Q: What does DFT (LDA) give for ScAg4 (I4/m, No. 87)?
A: The near-Fermi-level density of states (DOS, window half-width ≈ 0.2 eV) is 0.330 states/eV per atom.

Q: What does DFT-PBEsol give for B2 NiZn?
A: The near-Fermi-level density of states (DOS, window half-width ≈ 0.2 eV) is 0.577 states/eV per atom and the mean Fermi velocity ⟨vF⟩ is 4.532 10⁵ m/s.

Task: estimate the WC result for PdSiGe (I-4m2, No. 119).
Answer: near-Fermi-level density of states (DOS, window half-width ≈ 0.2 eV) 0.519 states/eV per atom and mean Fermi velocity ⟨vF⟩ 7.396 10⁵ m/s

Task: estimate the DFT (LDA) result for LaRuSi3 (I4mm, No. 107).
Answer: near-Fermi-level density of states (DOS, window half-width ≈ 0.2 eV) 0.359 states/eV per atom

Q: What does WC give for LiPt2 (Fd-3m, No. 227)?
A: The near-Fermi-level density of states (DOS, window half-width ≈ 0.2 eV) is 0.367 states/eV per atom.

Q: What does DFT-PBE give for rock-salt TaC (Fm-3m)?
A: The near-Fermi-level density of states (DOS, window half-width ≈ 0.2 eV) is 0.320 states/eV per atom, the mean Fermi velocity ⟨vF⟩ is 9.473 10⁵ m/s, the orientationally averaged unscreened plasma frequency is 8.190 eV and the ρ0λ averaged over transport directions is 7.001 10⁻¹⁶ Ω m².
When it is measured, the plasma energy is 7.9 eV (fit to optical phase data).

Task: estimate the DFT-r2SCAN result for rock-salt TiN (Fm-3m, No. 225) (+1.2% strain applied along the [001] axis).
Answer: near-Fermi-level density of states (DOS, window half-width ≈ 0.2 eV) 0.412 states/eV per atom, mean Fermi velocity ⟨vF⟩ 7.225 10⁵ m/s, orientationally averaged unscreened plasma frequency 7.821 eV, in-plane Drude plasma frequency 7.858 eV, free-carrier plasma energy in the c direction 7.745 eV and ρ0λ averaged over transport directions 6.001 10⁻¹⁶ Ω m²
Experimentally, unstrained TiN (Fm-3m) has a plasma energy of 7 eV.

Q: What does DFT (LDA) give for HfNbSi (P3m1)?
A: The near-Fermi-level density of states (DOS, window half-width ≈ 0.2 eV) is 0.593 states/eV per atom and the mean Fermi velocity ⟨vF⟩ is 4.677 10⁵ m/s.

Q: What does DFT-PBEsol give for CaF2-type PtAl2?
A: The near-Fermi-level density of states (DOS, window half-width ≈ 0.2 eV) is 0.392 states/eV per atom, the mean Fermi velocity ⟨vF⟩ is 9.924 10⁵ m/s, the orientationally averaged unscreened plasma frequency is 7.970 eV and the ρ0λ averaged over transport directions is 8.219 10⁻¹⁶ Ω m².

Task: estimate the LDA (VWN) result for rock-salt ScS.
Answer: near-Fermi-level density of states (DOS, window half-width ≈ 0.2 eV) 0.511 states/eV per atom, mean Fermi velocity ⟨vF⟩ 7.442 10⁵ m/s, orientationally averaged unscreened plasma frequency 6.750 eV and ρ0λ averaged over transport directions 8.505 10⁻¹⁶ Ω m²

Q: What does DFT (LDA) give for WC-type HfS?
A: The near-Fermi-level density of states (DOS, window half-width ≈ 0.2 eV) is 0.074 states/eV per atom.

Q: What does DFT-PBE give for AgSn3 (P-6m2, No. 187)?
A: The near-Fermi-level density of states (DOS, window half-width ≈ 0.2 eV) is 0.454 states/eV per atom.